Computed values

At the optB88-vdW level, a (110) slab of PtNiGeSi in P4mm (thickness t = 9.4 Å) shows an electronic density of states near the Fermi level (within about 0.2 eV) of 0.252 states/eV per atom.
According to PET-OMat-S (machine-learned potential), a neutral Si-on-C antisite (next to 3 Si and 1 W) in WSiC2 in P63mc (32-atom cell, from the pure elements) has a defect formation energy of 2.38 eV.
According to PBEsol, a (11-20) slab of ferroelectric LiNbO3 (thickness t = 10.1 Å) (remark: doubtful: it includes the strain energy of another functional's geometry) has a γ_surf of 1.14 J/m2.
At the MS2 level, Sr2ZrRuO6 in I4/m (remark: doubtful: it includes the strain energy of another functional's geometry) shows an E_form of -2.75 eV atom⁻¹.
When CsAu (Pm-3m) is measured, the ionisation energy is 4 eV (photoemission threshold). At the r²SCAN+D4 level, a (110) slab of CsCl-type CsAu in Pm-3m (thickness t = 15.5 Å) shows an ionization potential of 3.92 eV.
At the HSE06@PBE level, a 2D sheet of In2PBr in Pmn2_1 (1 ML) shows an ionization potential of 5.77 eV.
At the PBEsol level, a (100) slab of Au2Cu5 in C2/m (thickness t = 13.1 Å) shows a mean NN distance of 2.537 Å, a distance between the top and bottom atomic planes of the slab of 12.20 Å and a shortest interatomic contact of 2.486 Å.
At the SevenNet-0 (machine-learned potential) level, MnTiP2 in P-3m1 shows a volume of 14.7 A^3/atom.
According to LDA, CdZnPF in P-6m2 has an electronic density of states near the Fermi level (within about 0.4 eV) of 0.086 states/eV per atom.
At the PET-OMAD-S+D3(BJ) (machine-learned potential) level, InGaAlAs3 in Cm shows a bulk modulus of 66 GPa.
At the PBE level, a (110) slab of alpha-W (thickness t = 6.8 Å) shows a mean NN distance of 2.703 Å, a distance between the top and bottom atomic planes of the slab of 4.368 Å and a shortest interatomic contact of 2.703 Å.
At the r²SCAN+D4 level, a sheet of MgCdI4 in C2/m (1 layer) shows an ionization potential of 6.64 eV.
According to PW91, a Zn_In center in InAlO3 in R3c (1/8 substitution) (remark: doubtful: it includes the strain energy of another functional's geometry) has a ΔE_sub of 1.91 eV.
At the LDA+U level, Sr2HfTiO6 in P4/mmm shows a volume of 12.5 A^3/atom.
As measured, bulk MgTi2O5 (pseudobrookite, Cmcm) has a band gap of 3.4 eV. According to PBEsol+U, a (001) slab of karrooite (MgTi2O5) (thickness t = 10.0 Å) has a calculated direct band gap of 3.138 eV.
At the LDA level, the (110) surface of Sc2InN3 in I4/mmm (4.6 Å film) (remark: doubtful: it includes the strain energy of another functional's geometry) shows a γ_surf of 1.37 J/m2.
According to PBE, the (110) surface of Ti2TaWN2 in P4mm (4.3 Å film) (remark: doubtful: it includes the strain energy of another functional's geometry) has a γ_surf of 1.55 J/m2.
At the LDA level, a (0001) slab of Au3Mg2 in P-3m1 (thickness t = 16.8 Å) shows a work function of 3.70 eV.
At the LDA level, a (10-10) slab of NiPt in R-3m (thickness t = 3.8 Å) shows a work function of 5.62 eV.
According to rev-vdW-DF2, a 2D sheet of TaSSe in P2_1/m (5L) has an electronic density of states near the Fermi level (within about 0.2 eV) of 0.476 states/eV per atom.
Experiment gives Ba2YNbO6 (Fm-3m) a volume of 14.99 Å³/atom (diffraction). At the PBE level, cubic double perovskite Ba2YNbO6 shows a volume of 15.4 A^3/atom.
According to HSE06, a V_O^0 center (next to 2 Ge and 1 Sn) in SnGe2SiO8 in Cmm2 (cell size N_atoms = 24) has a calculated largest Eg near the Fermi energy of 2.380 eV and a calculated ε(lowest unoccupied) − ε(highest occupied) of 2.380 eV.
According to PBEsol, Zn substituting for Ga (next to 3 As and 1 Sb) in Ga3AsSb2 in P3m1 (1 in 12) has an a of 4.208 Å, a c-axis length of 10.36 Å, a ⟨d⟩ from the doped site to its 4 NNs of 2.525 Å and a relative change in volume per atom of -0.819 %.
At the PBE level, Ta3VNb2N6 in P31m shows a volume of 11.3 A^3/atom.